Computed values

DFT-r2SCAN predicts that Mg1 Se3 Zn2 [No. 119] ((001) plane strained biaxially by -3%, remaining dimensions unchanged) has a mean nearest-neighbour distance of 2.430 Å, a min. Mg–1NN distance of 2.501 Å and a distance from Mg to its farthest first-shell neighbor of 2.501 Å.
optB88-vdW gives Hf1 Ir2 Mg1 [No. 225] an electronic density of states near the Fermi level (within about 0.2 eV) of 0.126 states/eV per atom.
DFT-PBEsol predicts that half-Heusler LiInGe [No. 216] has a ν (Hill average) of 0.198, a speed of sound (longitudinal, polycrystalline) of 4.333 km/s, a transverse elastic wave velocity in the polycrystal of 2.660 km/s and a ΘD (elastic) of 318.2 K.
r²SCAN+SOC gives C4 Ti3 W1 [No. 139] an atomic volume of 10.1 A^3/atom.
DFT-PBEsol gives CuAu-type CuInSe2 (+3% biaxial strain parallel to (001)) an atomic volume of 24.6 A^3/atom. Experimentally, unstrained CuInSe2 (I-42d) has a volume of 24.26 Å³/atom (diffraction).
DFT-HSE06 gives Ga1 In1 N3 Sc1 [No. 156] (uniaxially strained by -0.75% along [0001]) a calculated energy gap of 2.83 eV.
evGW0@r²SCAN gives F3 Sb1 [No. 40] a calculated minimum direct band gap of 7.897 eV.
DFT-r2SCAN gives Hf1 Sc2 Te4 [No. 65] a softest optical mode frequency at q = 0 (negative if unstable) of 38.53 cm-1.
DFT-PBEsol predicts that Ca1 Li1 Pd1 Zn1 [No. 160] has a resistivity ρ at 300 K of 20.3 μΩ·cm.
DFT (LDA) predicts that Ag1 Cd1 [No. 129] has an atomic volume of 17.7 A^3/atom. Experiment gives Ag1 Cd1 (Pm-3m) a volume of 18.46 Å³/atom (diffraction).
DFT-HSE06 gives YRuZnSi2 [I-4m2] an electronic density of states near the Fermi level (within about 0.2 eV) of 0.536 states/eV per atom.
DFT-PBEsol predicts that Ac1 N4 V1 Zn2 [No. 121] (ε = +2% along [001], all other strain components zero) (remark: without LO-TO splitting) has a highest-frequency Γ mode without LO–TO splitting of 771 cm-1.